Calculated properties

SrLaIr$_{2}$Ga$_{2}$ intermetallic (P-3m1), substitutional ruthenium on the iridium site, 1/8 substitution
functional: r²SCAN+SOC
density of states within about 0.4 eV of the Fermi level: 0.558 states/eV per atom

iron cobalt arsenide FeCoAs (P31m), substitutional manganese on the cobalt site, 1/9 substitution
functional: GGA-PBEsol
density of states within about 0.4 eV of the Fermi level: 0.849 states/eV per atom
spin polarisation near the Fermi level: -59.29 %
net spin moment of the cell: 21.16 μB
largest spin moment on one atom: 2.110 μB

Ba3Ir4Ge4 (I-42m), Co substituting for Ir, 1 in 12
functional: r²SCAN
density of states within about 0.4 eV of the Fermi level: 0.530 states/eV per atom

strontium lanthanum indium nitride SrLa$_{2}$InN (P2/m), substitutional germanium on the indium site, 1/6 substitution
functional: HSE06
density of states within about 0.4 eV of the Fermi level: 0.307 states/eV per atom

D03 Fe3Ga (Fm-3m)
functional: GGA-PBEsol
density of states within about 0.4 eV of the Fermi level: 0.993 states/eV per atom
spin polarisation near the Fermi level: -24.18 %
largest spin moment on one atom: 2.408 μB
measured: ordered moment = 1.7 μB (for Fe)

Ir2Si (Pnma)
functional: MS0
density of states within about 0.4 eV of the Fermi level: 0.462 states/eV per atom

Rh7In (Fm-3m), neutral Rh vacancy (next to 12 Rh), 32-atom cell
functional: r²SCAN
density of states within about 0.4 eV of the Fermi level: 1.055 states/eV per atom

Ti$_{5}$Co$_{3}$ intermetallic (P6$_{3}$/mcm), neutral cobalt vacancy defect, 32 atoms/cell
functional: GGA-PBEsol
density of states within about 0.4 eV of the Fermi level: 1.202 states/eV per atom

calcium titanium antimonide CaTiSb$_{2}$ (R-3m), substitutional hafnium on the titanium site, 14.3% Hf doping
functional: HSE06
density of states within about 0.4 eV of the Fermi level: 0.248 states/eV per atom

Zr$_{2}$HfSe$_{3}$Te$_{3}$, nanosheet
functional: r²SCAN+SOC
density of states within about 0.4 eV of the Fermi level: 0.170 states/eV per atom

Ca6RuO8 (Fm-3m)
functional: r²SCAN
density of states within about 0.4 eV of the Fermi level: 0.263 states/eV per atom
spin polarisation near the Fermi level: -100 %
largest spin moment on one atom: 1.319 μB

Hf2Ta2S5Se3 (P3m1)
functional: rVV10
density of states within about 0.4 eV of the Fermi level: 0.366 states/eV per atom

Zr5C4N (C2/m), Ge substituting for C (site 2 of 2), 1 in 12
functional: LDA
density of states within about 0.4 eV of the Fermi level: 0.217 states/eV per atom

MgYCu2 (Fm-3m), La substituting for Y, 1 in 8
functional: HSE06
density of states within about 0.4 eV of the Fermi level: 0.592 states/eV per atom

Ti$_{2}$SiAs$_{3}$ (P-4m2), neutral arsenic vacancy defect (8-fold site), 48 atoms/cell
functional: r²SCAN
density of states within about 0.4 eV of the Fermi level: 0.339 states/eV per atom

titanium nickel gallium nitride Ti$_{4}$NiGaN$_{2}$ (P-6m2), substitutional germanium on the gallium site, 1/4 substitution
functional: GGA-PBEsol
density of states within about 0.4 eV of the Fermi level: 0.595 states/eV per atom